compound; functional; PM-state E_gap (DMFT) [eV]; highest DMFT-calculated instantaneous local moment along the quantization axis [μB]; maximum persistent local magnetic moment along one axis in the paramagnetic state (DMFT) [μB]; experiment
mattagamite (CoTe2); r2SCAN+DMFT at 600 K with a fixed double counting, paramagnetic; 0.0; 1.44; 0.58; band gap = 0 eV (a metal, no gap)